Simulation summary

At the DFT (PBEsol) level, barium fluorogermanate (#148) shows a c11 of 16.14 GPa, a c12 of -2.70 GPa, a c13 of 2.45 GPa, a c33 of 27.74 GPa and a c44 of 15.03 GPa. According to r2SCAN meta-GGA, Cd4Hg2S3TeSe2 (#8) has a min. Te–1NN distance of 2.776 Å and a longest Te–X distance (X = first-shell neighbor) of 2.811 Å. At the DD-RSH-CAM+SOC level, Tl2CdZnF6 (#123) ((001) in-plane biaxial strain of +2.4%, no out-of-plane cell relaxation) shows a calculated minimum direct band gap of 6.608 eV. At the r2SCAN meta-GGA level, ZnCdH2O2F2 (#6) shows a formation energy per atom of -1.73 eV atom⁻¹. According to PBEsol+SOC, Ca2BiSb2 (Immm) has a D(E) averaged from about 0.2 eV below to about 0.2 eV above E_F of 0.391 states/eV per atom. At the r2SCAN meta-GGA level, TiCuAl4 (#65) shows a volume per atom of 18.0 Å^3/atom. According to SCAN, SrPt3Al2 (#191) has a volume per atom of 17.6 Å^3/atom. Measurements on it find a volume of 18.02 Å³/atom (293 K, diffraction). At the rev-vdW-DF2 level, AgInSn (Pmc21) shows a D(E) averaged from about 0.4 eV below to about 0.4 eV above E_F of 0.404 states/eV per atom. At the DFT (PBEsol) level, Ba3Ti2S6 (I4/mmm) (+1% biaxial strain in the (001) plane, other dimensions held) shows a magnetic moment of 0.04 μB per atom. At the DFT (PBEsol) level, HfNb2RuN4 (#156) (remark: without LO-TO splitting) shows a maximum zone-center phonon frequency (no LO-TO splitting) of 647 cm⁻¹. According to DFT (PBEsol), V3Fe (#223) (-1.5% equibiaxial strain in (001)) (remark: without LO-TO splitting) has a maximum zone-center phonon frequency (no LO-TO splitting) of 379 cm⁻¹. At the PET-OMAD-S (machine-learned potential) level, SnGe2SiO8 (#12) shows a volume per atom of 9.6 Å^3/atom. At the DFT (PBEsol) level, Mn5Si (Cmmm) (at 2 GPa) shows a magnetic moment of 0.50 μB per atom. At the rVV10 level, BiTeBr (P21/m) (remark: without LO-TO splitting) shows a maximum zone-center phonon frequency (no LO-TO splitting) of 146 cm⁻¹. In the lab, BiTeBr (ambient-pressure layered phase, BiTeI type, P3m1) shows a highest zone-centre phonon of 152 cm⁻¹ (single crystal, 300 K, Raman spectroscopy). According to DFT (PBEsol), TaCu2In (#225) (in the TaOs2In lattice) has an average nearest-neighbour interatomic distance of 2.748 Å and a ⟨d_NN⟩ (Cu site, 8-fold coordination) of 2.748 Å. According to rev-vdW-DF2, 3R-moly disulfide (#160) (external pressure of 4 GPa) has a lowest zone-center optical phonon frequency (negative if imaginary) of 290.6 cm⁻¹. According to HSE06 hybrid DFT, AlPt2Zn2Ga2 (#166) has a D(E) averaged from about 0.2 eV below to about 0.2 eV above E_F of 0.250 states/eV per atom. At the r2SCAN meta-GGA level, V2Fe (P-3m1) (at 7.5 GPa) shows a lowest zone-center optical phonon frequency (negative if imaginary) of 259.4 cm⁻¹. At the r2SCAN+SOC level, Sr4ZnMg (#123) shows a D(E) averaged from about 0.2 eV below to about 0.2 eV above E_F of 0.907 states/eV per atom. At the HSE06 hybrid DFT level, BaMgZnGa2 (#119) ([110] axis strained uniaxially by +1%) shows a lowest zone-center optical phonon frequency (negative if imaginary) of 84.01 cm⁻¹. According to HSE06 hybrid DFT, BaSrZn2Sn2 (#164) has a bulk elastic modulus of 39 GPa. According to HSE06 hybrid DFT, Mg2RuIn3 (#166) has a volume per atom of 21.0 Å^3/atom. According to HSE06 hybrid DFT, AgInCl4 (#82) (remark: doubtful: it relaxed to a cell whose proportions differ from the given one's by over 8%) has a calculated minimum direct band gap of 4.318 eV, a harmonic average of the effective mass of holes over crystal directions of 3.312 m_0, a Hill shear modulus of 1.32 GPa, a modulus of elasticity (Hill average) of 3.34 GPa, a c11 of 3.35 GPa and a c12 of 0.88 GPa. According to r2SCAN meta-GGA, InGa4Sb5 (#160) (external pressure of 3 GPa) has a ΔV/V_0 of -5.114 %. According to DFT (PBEsol), Ru2Rh (#15) has a ρ(300 K) of 10.6 μΩ cm. At the EAM (force field) level, PtAg (#194) shows a volume per atom of 15.4 Å^3/atom. At the DFT-LDA level, Ba2SrO3 (#63) (remark: doubtful) shows an average electron effective mass of 0.59 m_0. According to MN15-L, LaIrAs (#109) (+2% equibiaxial strain in (100)) has a D(E) averaged from about 0.2 eV below to about 0.2 eV above E_F of 0.516 states/eV per atom. According to HSE06 hybrid DFT, AgZn2Ga (#160) (remark: without LO-TO splitting) has a maximum zone-center phonon frequency (no LO-TO splitting) of 203 cm⁻¹. At the HSE06 hybrid DFT level, TaNbV2Al2 (#44) shows a D(E) averaged from about 0.4 eV below to about 0.4 eV above E_F of 0.573 states/eV per atom, a maximum zone-centre vibrational frequency of the computational cell of 532.1 cm⁻¹ and an E_mix (ref. TaVAl and NbVAl, both Imma) of 1.122 meV per atom. At the r2SCAN meta-GGA level, In5As2PSO2 (#25) shows a volume per atom of 25.8 Å^3/atom. At the PBEsol+DMFT level, C40 chromium disilicide shows a largest screened d-shell local moment in the paramagnetic phase of 0.044 μ_B and a largest unscreened (instantaneous) d-shell local moment of 1.801 μ_B.